We ran HSE06 on trigonal Cs2ThF6 (P-3m1) and found that its mean atomic volume is 22.6 Å³/atom.
We ran r2SCAN on tetragonal Ca2Cu2In (P4/mbm) and found that its shear modulus is 20 GPa and its modulus of elasticity is 54 GPa.
When monoclinic Na3B3O4(OH)4 (Cc) is calculated with r2SCAN+rVV10, the mean atomic volume is 9.2 Å³/atom. Measurements on it find a volume of 9.50 Å³/atom (293 K, diffraction).
When orthorhombic NaV2F6 (Pmn21) is calculated with r2SCAN+U, the density ρ is 3.46 g/cc and the formation energy with respect to competing phases is 16 meV per atom.
We ran r2SCAN+rVV10 on SrCu2S2 (I4/mmm) and found that its calculated VBM–CBM gap is 1.30 eV.
When Ba2UTiO6 (Fm-3m) is calculated with r2SCAN, the mean atomic volume is 14.8 Å³/atom.
We ran r2SCAN+U on monoclinic LiHg2TiF6 (C2) and found that its magnetic moment is 0.00 μB/atom.
When orthorhombic rubidium peroxide (Immm) is calculated with DD-r2SCANH with spin-orbit coupling, the calculated VBM–CBM gap is 5.55 eV.
When cubic Fe2VSi (Fm-3m) is calculated with PBE, the mean atomic volume is 11.2 Å³/atom. In the lab, Fe2VSi (Fm-3m) shows a volume of 11.15 Å³/atom (diffraction).
We ran r2SCAN on monoclinic NiPtAl3 (P21/m) and found that its density ρ is 7.51 g/cc, its cohesive energy is 5.06 eV per atom and its electronic DOS g(E_F) is 0.197 per eV per atom.
We ran PBEsol+DMFT at 600 K on tetragonal CsFeO2 (I-42d) (double counting: following, kelvin: 600) and found that its DMFT magnetic-ion character of the band-edge states (lesser of the two edge values, 0 if there is no gap or a broad band defines it) is 48 %.
We ran r2SCAN on tetragonal lutetium nickel borocarbide (I4/mmm) and found that its K_0 is 204 GPa.
When YAuGe (Imm2) is calculated with r2SCAN, the E_f is -0.88 eV per atom.
When orthorhombic Li5SiN3 (Imm2) (start: r²SCAN) is calculated with GW (G₀W₀@r2SCAN), the calculated VBM–CBM gap is 4.39 eV.
When monoclinic Cs2FeO3 (C2/c) is calculated with r2SCAN, the maximum local magnetic moment is 2.90 μ_B, the saturation magnetisation μ_0M_s is 0.00 T and the ferromagnetic stabilization energy relative to the lowest competing magnetic order is -103 meV per magnetic atom.
When trigonal TlHgCl3 (P3121) is calculated with r2SCAN+rVV10, the calculated smallest valence-to-conduction band separation at the same k-point is 2.53 eV. As measured, TlHgCl3 (Pnma) has a band gap of 2.74 eV (single crystal, 292 K, optical absorption edge).